Computed values

Zn15GeS16(1 1 0) slab [I-43m] by DFT (r2SCAN) => surface energy 0.4 J/m2
V2Cd2C [P-3m1] by DFT (r2SCAN) (remark: the magnetic order is undecided) => net moment 0.1 μB/atom
Nd2Ir2O7 pyrochlore by DFT (r2SCAN) (remark: 4f moments left out) => largest atomic moment 0.46 μB, magnetisation 0.00 T, size of the spin polarisation at Fermi level 0.00 %, lead of parallel spins over the best other order -12 meV per magnetic atom; vs measured: ordered moment = 2.4 μB (pyrochlore, powder, for Nd, neutron scattering)
AgHg2InSe4 [Cm] by r2SCAN+rVV10 => density 6.93 g/cm³, energy above competing phases 29 meV/atom, cohesive energy 2.61 eV/atom, states at Fermi level 0.01 per eV per atom
Ca2TaN3 [C2/c] by DFT (r2SCAN) => bulk modulus 84 GPa
GeSi35C36 [P3m1] by DFT (r2SCAN) => bulk modulus 227 GPa
BaLuYSn2Se [I-4m2], (001) surface by r2SCAN+rVV10 => work function 1.5 eV
Hf3Sn7O20 [Cmmm] by DFT (r2SCAN) => density 7.62 g/cm³, energy above competing phases 25 meV/atom, cohesive energy 5.71 eV/atom
Ni12Ge2As2P2H [P1], no spin by DFT (r2SCAN) => energy of formation -0.3 eV/atom
Zr5Ge4 [P1] by DFT (r2SCAN) => density 6.92 g/cm³, energy above competing phases 86 meV/atom, cohesive energy 5.72 eV/atom, states at Fermi level 0.50 per eV per atom
HgMo3Te6 [R3m] by r2SCAN+rVV10 => energy of formation -0.3 eV/atom
NaBe7Ge7PN16 [P1] by r2SCANh => calculated band gap 4.8 eV
YCoSi2 [Cmcm], (061) surface, no spin by DFT (r2SCAN) => work function 4.0 eV
eta carbide (Fe2C) by DFT (r2SCAN) => calculated band gap 0.0 eV
Ca2Mg2Zn4As2Te3Se2 [R3m] by an optimally tuned hybrid with spin-orbit coupling => calculated band gap 1.8 eV
Ni5Ta3O12 [P1] by DFT (r2SCAN) (remark: the magnetic order is undecided) => largest atomic moment 1.57 μB, magnetisation 0.16 T, size of the spin polarisation at Fermi level 100 %, lead of parallel spins over the best other order -10 meV per magnetic atom
Au4GeAs7 [P1] by DFT (r2SCAN) => density 8.56 g/cm³, energy above competing phases 77 meV/atom, cohesive energy 3.12 eV/atom, states at Fermi level 0.44 per eV per atom
layered LiFeO2 [R-3m] by r2SCAN+U => largest atomic moment 4.01 μB, magnetisation 0.00 T, lead of parallel spins over the best other order -3 meV per magnetic atom; vs measured: LiFeO2 (tetragonal, I41/amd): ordered moment = 4.5 μB (for Fe, 77 K)
HfZrFe4Si2 [P4/mmm], (210) surface, no spin by DFT (PBEsol) (remark: may be polar) => surface energy 2.8 J/m2
RhIrP(1 1 3) slab [P4/nmm] by DFT (r2SCAN) => work function 5.0 eV
HfBr3(10-10) slab [P63/mcm] by DFT (r2SCAN) => adsorption energy of whole H2O in r2SCAN -0.11 eV
FrCsS [Pnma] by hybrid DFT (HSE06) => calculated least direct gap 2.86 eV, calculated band gap with spin-orbit coupling 2.69 eV
Sc3C2 [Fddd] by DFT (r2SCAN) => volume 16 Å³/atom
Fe9Ge2As [P63/mmc] by DFT (r2SCAN) => largest atomic moment 2.74 μB, magnetisation 1.85 T, size of the spin polarisation at Fermi level 24 %, lead of parallel spins over the best other order 65 meV per magnetic atom
Ca3Co4Si4 [I-43m] by r2SCAN, from the Fermi surface => mean plasma frequency 2.25 eV
HfSnSe3(1 0 2) slab [Pnma] by r2SCAN+rVV10 => surface energy 0.3 J/m2
Ag8In8AsTe7S7At [P1] by DFT (r2SCAN) => bulk modulus 43 GPa
CsLi3Ba4Sb3 [P-6m2] by r2SCAN+rVV10 => energy of formation -0.9 eV/atom
Ba12HfO8(O2)6 [I4/mmm] by DFT (r2SCAN) => volume 18 Å³/atom
Zn8Ti6V6N9 [P-3] by DFT (r2SCAN) => net moment 0.0 μB/atom
TiTa3Ni12 [P4/mmm] by DFT (r2SCAN) => net moment 0.0 μB/atom
HgAu7TcSb7F48 [P1] by hybrid DFT (HSE06) => calculated band gap 2.2 eV